- B1 yttrium nitride: DFT (PBEsol) (remark: without LO-TO splitting) highest-frequency Γ mode without LO–TO splitting 182 cm^-1
- Al2GaB2N5 (Imm2, #44), at 2 GPa: r2SCAN0 calculated band gap 5.11 eV
- ScCo2Si2 (I4/mmm): DFT-LDA atomic volume 13.0 Å³ per atom
- Ga3In4P7 (R3m, #160): PET-OMAD-S (machine-learned potential) bulk modulus B0 69 GPa
- Ga7NAs6 (I-4m2, #119): DFT (r2SCAN) lowest ω_opt(Γ) (< 0 if imaginary) 49.74 cm^-1
- BiAlCu2O6 (R3, #146): DFT (r2SCAN) density 7.135 g/cc, average nearest-neighbor distance 1.969 Å, lattice parameter a 5.187 Å, unit-cell parameter c 13.76 Å, ⟨d⟩ from the Cu site to its 6 NNs 2.098 Å
- La2CoRh2Ni (C2/m), -0.8% uniaxial strain along [010]: MACE-MPA-0 (machine-learned potential) (remark: without LO-TO splitting) highest-frequency Γ mode without LO–TO splitting 210 cm^-1
- hcp aluminum (P6_3/mmc, #194): WC electronic density of states near the Fermi level (within about 0.2 eV) 0.410 states/eV per atom, mean Fermi speed 14.99 10⁵ m/s, orientationally averaged unscreened plasma frequency 12.74 eV, intraband plasma frequency ωp (E ∥ ab) 12.49 eV, ħω_p,c 13.23 eV, ρ0λ averaged over transport directions 4.768 10⁻¹⁶ Ω m²; vs experiment: Al (Fm-3m): plasma energy 14.76 eV (Drude fit to measurements, epsilon infinity taken as 1), plasma energy 14.98 eV, plasma energy 15 eV, product of resistivity and mean free path 7.6 10⁻¹⁶ Ω m² (single crystal, by Fuchs' model, residual resistivity against thickness)
- Zr2SSeTe2 (P3m1, #156), +0.8% uniaxial strain along [11-20]: optB88-vdW atomic volume 27.9 Å³ per atom
- HgCd4SeTe4 (I-4, #82): DFT (r2SCAN) E_f -0.53 eV/atom
- Sn2S3Te (C2/m, #12): HSE06+D3(BJ) electronic density of states near the Fermi level (within about 0.4 eV) 0.054 states/eV per atom
- Al4SnO8 (C2/m): DFT (PBEsol) electron effective mass 0.40 mₑ
- Sn4Se2STe (Cmmm), on the lattice of Pb4Se2STe: DFT (r2SCAN) lowest ω_opt(Γ) (< 0 if imaginary) -96.56 cm^-1
- B2 RhAl (Pm-3m): DFT (r2SCAN) electron-phonon mass enhancement parameter λ 0.115, electron MFP at 300 K 59.44 nm
- strontium metasilicate (SrSiO3) (P2_12_12_1, #19): DFT (PBEsol) electron effective mass 0.43 mₑ
- Al5Mn (P-62m, #189), +1.5% biaxial strain in the (0001) plane, other dimensions held: vdW-DF3-opt1 lowest ω_opt(Γ) (< 0 if imaginary) 155.8 cm^-1
- TiW3 (Ama2, #40), on the lattice of W3Mo: hybrid DFT (HSE06) (remark: doubtful) electronic density of states near the Fermi level (within about 0.2 eV) 0.700 states/eV per atom
- Pb2SnSiAs4 (I-4): hybrid DFT (HSE06) electron effective mass 0.35 mₑ
- PtLaGe3 (I4mm, #107): N12 E_f -0.84 eV/atom
- AuPdCa2 (Amm2, #38): PET-OMAD-S (machine-learned potential) G_VRH 24.56 GPa, Hill-averaged Young's modulus 63.64 GPa, ν_VRH 0.296, speed of sound (longitudinal, polycrystalline) 3.531 km s⁻¹, S-wave velocity of the polycrystalline material 1.901 km s⁻¹, Debye temperature derived from elastic moduli 220.8 K
- Al4CuSi (R-3m, #166), on the lattice of PtAl4Si: DFT (PBEsol) room-temperature resistivity 14.1 uOhm cm
- A15 trivanadium silicide, +1.6% uniaxial strain along [111], other dimensions held: DFT (r2SCAN) calculated band gap 0.00 eV; vs experiment: unstrained V3Si (Pm-3n): band gap 0 eV (a metal, no gap)
- CuBa2SeO6 (Fm-3m, #225): DFT (PBEsol) density 6.872 g/cc, average nearest-neighbor distance 2.073 Å, lattice parameter a 7.916 Å, ⟨d⟩ from the Cu site to its 6 NNs 2.096 Å
- Li4Cl3Br (Pm-3m, #221), -1.2% biaxial strain in the (001) plane: DFT (r2SCAN) atomic volume 17.5 Å³ per atom